Calculated properties

crystal & symmetry & system & measured & functional & remark & result \\
\hline
cubic Rb₂KCrF₆ & Fm-3m & - & volume = 17.14 Å³/atom (diffraction) & MACE-MPA-0 (machine-learned potential) & - & atomic volume 18.6 Å³/atom \\
HgGeBr3Cl3 & - & sheet & - & HSE06@PBE & doubtful & electron affinity 4.77 eV \\
cubic V₃MoCo₄Si₄ & P-43m & Ga dopant on a Si site (site 2 of 2), 25% Ga & - & DFT (PBE) & - & density of electronic states g(E) within roughly 0.4 eV on either side of the Fermi level 0.089 states/eV per atom \\
α-GeTe & R3m & (11-20) surface, 12.7 Å film & bulk GeTe (distorted rock salt, R3m): band gap = 0.6 eV & HSE06@PBE & - & calculated Eg 1.11 eV \\